According to RPBE, ZnCo₂S₄ (zinc cobalt sulfide) (space group I4₁/amd) has a theoretical widest gap in the density of states around EF of 0.635 eV and a theoretical E_LUMO − E_HOMO of 0.635 eV.
At the HSE06 level, a sheet of SnZnS₂ (tin zinc sulfide) shows a theoretical widest gap in the density of states around EF of 2.419 eV and a theoretical E_LUMO − E_HOMO of 2.419 eV.
At the PBE level, WMoSe₂Te₂ (space group P3m1) shows a theoretical widest gap in the density of states around EF of 0.695 eV and a theoretical E_LUMO − E_HOMO of 0.695 eV.
At the LDA level, Cd₄SeS₃ (space group P4̄3m) shows a theoretical widest gap in the density of states around EF of 0.681 eV and a theoretical E_LUMO − E_HOMO of 0.681 eV.
At the PBEsol level, a neutral Si-on-Ge antisite in GeSiN2O (space group P1) (30-atom cell) (remark: doubtful: it relaxed to a cell whose proportions differ from the given one's by over 8%) shows a theoretical widest gap in the density of states around EF of 3.850 eV and a theoretical E_LUMO − E_HOMO of 3.850 eV.
According to PBE, a neutral Zn vacancy in Mg2ZnO3 (space group C2/m) (36-atom cell) has a theoretical widest gap in the density of states around EF of 3.084 eV and a theoretical E_LUMO − E_HOMO of 0.000 eV.
At the LDA level, MoSSe (space group Cm) shows a theoretical widest gap in the density of states around EF of 0.648 eV and a theoretical E_LUMO − E_HOMO of 0.648 eV. Experimentally, MoSSe (P3m1) has an optical gap of 1.68 eV (film, 1 layer, photoluminescence).
According to LDA, a neutral vacancy on the S sublattice (site 3 of 3) in Na₂Cu₄S₃ (sodium copper sulfide) (space group C2/m) (36 atoms per supercell) has a theoretical widest gap in the density of states around EF of 0.350 eV and a theoretical E_LUMO − E_HOMO of 0.350 eV.
At the rSCAN level, Na₃CaYSe₄ (sodium calcium yttrium selenide) (space group P4̄3m) shows a theoretical widest gap in the density of states around EF of 3.011 eV and a theoretical E_LUMO − E_HOMO of 3.011 eV.
According to rev-vdW-DF2, H₄CdZnO₄ (space group P2/m) has a theoretical widest gap in the density of states around EF of 1.876 eV and a theoretical E_LUMO − E_HOMO of 1.876 eV.
According to PBE0, N at the S position in SrCu₂S₂ (strontium copper sulfide) (space group I4/mmm) (site fraction 1/10) (remark: doubtful: the moment doesn't fit the electron count, so bands are partly filled on this k-mesh) has a theoretical widest gap in the density of states around EF of 1.320 eV, a theoretical E_LUMO − E_HOMO of 0.000 eV, a total magnetic moment per cell of 0.750 Bohr magnetons and a maximum atom-resolved spin moment of 0.178 Bohr magnetons.
At the HSE06 level, Ba₂TiPbO₆ (barium titanium lead oxide) (space group Fm3̄m) shows a theoretical widest gap in the density of states around EF of 2.896 eV and a theoretical E_LUMO − E_HOMO of 2.896 eV.
At the r²SCAN level, Te at the P position in Ga₃Sb₂P (space group Imm2) (Te doping level: 11.1%) shows a theoretical widest gap in the density of states around EF of 0.494 eV and a theoretical E_LUMO − E_HOMO of 0.000 eV.
At the PBEsol level, Se at the Cl position in LiInAsCl (space group R3m) (site fraction 1/7) shows a theoretical widest gap in the density of states around EF of 0.939 eV and a theoretical E_LUMO − E_HOMO of 0.000 eV.
At the PBE level, In3Ga2AlN6 (space group Cm) shows a theoretical widest gap in the density of states around EF of 0.546 eV and a theoretical E_LUMO − E_HOMO of 0.546 eV.
According to HSE06, rhombohedral GeTe (remark: doubtful) has a theoretical widest gap in the density of states around EF of 0.913 eV and a theoretical E_LUMO − E_HOMO of 0.913 eV. In experiments on it, the band gap is 0.6 eV (distorted rock salt).
At the rev-vdW-DF2 level, Al₂PAs (space group Cm) shows a theoretical widest gap in the density of states around EF of 1.470 eV and a theoretical E_LUMO − E_HOMO of 1.470 eV.
At the revPBE level, TaNbO₅ (tantalum niobium oxide) (space group Pmc2₁) shows a theoretical widest gap in the density of states around EF of 1.893 eV and a theoretical E_LUMO − E_HOMO of 1.893 eV.
At the PBEsol level, In substituting for Sn (next to 6 S) in TiSn3S7Se (space group Cm) (1 in 6) shows a theoretical widest gap in the density of states around EF of 0.267 eV and a theoretical E_LUMO − E_HOMO of 0.000 eV.
At the HSE06 level, neutral antisite S on the W sublattice in WMoSe₂S₂ (space group P6̄m2) (24 atoms per supercell) shows a theoretical widest gap in the density of states around EF of 0.596 eV and a theoretical E_LUMO − E_HOMO of 0.596 eV. Experimentally, WMoSe2S2 (alloy, P63/mmc) has an optical gap of 1.74 eV (nanostructure, UV-Vis absorbance).
According to HSE06@PBE, tetragonal HfO₂ has a theoretical widest gap in the density of states around EF of 6.541 eV and a theoretical E_LUMO − E_HOMO of 6.541 eV. In the lab, HfO2 (phase not stated) shows a band gap of 5.5 eV (approximate).
According to PBE, a neutral vacancy on the Sb sublattice (5-fold site) in CsSb₂Se₄ (space group P1̄) (28 atoms per supercell) has a theoretical widest gap in the density of states around EF of 0.747 eV and a theoretical E_LUMO − E_HOMO of 0.000 eV.
According to HSE06@PBE, K at the Cs position in tetragonal CsHF₂ (space group I4/mcm) (site fraction 1/8) has a theoretical widest gap in the density of states around EF of 8.646 eV and a theoretical E_LUMO − E_HOMO of 8.646 eV.
At the PBEsol level, a neutral Se vacancy (next to 1 Cd and 3 Zn) in Cd3Zn3S4Se2 (space group P3m1) (36-atom cell) shows a theoretical widest gap in the density of states around EF of 1.076 eV and a theoretical E_LUMO − E_HOMO of 1.076 eV.
At the r2SCAN0 level, a neutral Se vacancy in Ga4TeSeS2 (space group P3m1) (32-atom cell) shows a theoretical widest gap in the density of states around EF of 1.074 eV and a theoretical E_LUMO − E_HOMO of 1.074 eV.
At the r2SCANh level, h-ScN (space group P6₃/mmc) shows a theoretical widest gap in the density of states around EF of 1.465 eV and a theoretical E_LUMO − E_HOMO of 1.465 eV. When ScN (Fm-3m) is measured, the band gap is 0.9 eV.
According to r²SCAN, a neutral vacancy on the O sublattice (next to 2 Ge and 1 Si) in GeSiO₄ (space group Cmmm) (24 atoms per supercell) has a theoretical widest gap in the density of states around EF of 2.521 eV and a theoretical E_LUMO − E_HOMO of 2.521 eV.
According to PBE+D3(BJ), Pb at the In position (site 4 of 4) in In₄Se₃S (space group P3m1) (+1% equibiaxial strain parallel to (0001), Pb doping level 25%) has a theoretical widest gap in the density of states around EF of 0.521 eV and a theoretical E_LUMO − E_HOMO of 0.000 eV.
At the HSE06@PBE level, neutral antisite In on the Al sublattice (site 2 of 2) in InGaAl₂O₆ (indium gallium aluminum oxide) (space group Cm) (30 atoms per supercell) shows a theoretical widest gap in the density of states around EF of 4.287 eV and a theoretical E_LUMO − E_HOMO of 4.287 eV.
At the PBEsol level, Cu₂GaAlS₄ (copper gallium aluminum sulfide) (space group I4̄) shows a theoretical widest gap in the density of states around EF of 1.025 eV and a theoretical E_LUMO − E_HOMO of 1.025 eV.
At the RPBE level, neutral antisite In on the Al sublattice in InAlO₃ (indium aluminum oxide) (space group P6₃/mmc) (30 atoms per supercell) shows a theoretical widest gap in the density of states around EF of 1.825 eV and a theoretical E_LUMO − E_HOMO of 1.825 eV.
At the HSE06@PBE level, a neutral S-on-Ga antisite (next to 1 Ga and 3 Se) in Ga2SeS (space group P-6m2) (32-atom cell) shows a theoretical widest gap in the density of states around EF of 1.038 eV, a theoretical E_LUMO − E_HOMO of 1.038 eV, a total magnetic moment per cell of 0.999 Bohr magnetons and a maximum atom-resolved spin moment of 0.230 Bohr magnetons.